When a phosphorus atom occupying an oxygen lattice site (P_{O}) (site 2 of 2) in lanthanum bismuth oxide La3BiO6 (space group R-3, #148) (1 of 24 replaced) is calculated with DD-r²SCANH, the calculated gap between filled and empty levels is 2.297 eV, the net spin moment of the cell is 1 μB and the largest spin moment on one atom is 0.563 μB. We ran PBEsol+U on CsCl-type MgTb and found that its density of states within about 0.4 eV of the Fermi level is 2.629 states/eV per atom, its spin polarisation near the Fermi level is -64.98 % and its largest spin moment on one atom is 6.075 μB. As measured, it has an ordered moment of 7.34 μB (for Tb, 4.2 K, neutron diffraction). We ran r²SCAN+rVV10 on a sheet of PbO (space group P63mc) (4 layers) (remark: doubtful) and found that its electron affinity is 2.4 eV. We ran r2SCAN on an antimony atom occupying a silicon lattice site (Sb_{Si}) in Bi2 O5 Si1 (space group Cmc2_1, #36) (1 of 4 replaced) and found that its net spin moment of the cell is 1 μB and its largest spin moment on one atom is 0.189 μB. When a vanadium atom occupying an arsenic lattice site (site 3 of 4) in As1 S2 (space group P2_1, #4) (1 of 8 replaced) is calculated with r²SCAN-L, the net spin moment of the cell is 2 μB and the largest spin moment on one atom is 1.813 μB. When a (100)-oriented surface of calcium titanium iridium germanide CaTiIr2Ge (space group I-4m2, #119) (4.0 Å slab) is calculated with LDA (remark: doubtful: it includes the strain energy of another functional's geometry), the surface energy is 1.6 J/m2. When a (100)-oriented surface of lanthanum gold zinc silicide LaAuZn2Si (space group Imm2, #44) (12.7 Å slab) is calculated with r²SCAN+SOC, the work function is 3.8 eV. When a scandium atom occupying an yttrium lattice site (Sc_{Y}) (8-fold site) in O7 Sb1 Y3 (space group Cmcm, #63) (1 of 12 replaced) is calculated with PBEsol, the substitution energy is 1.1 eV.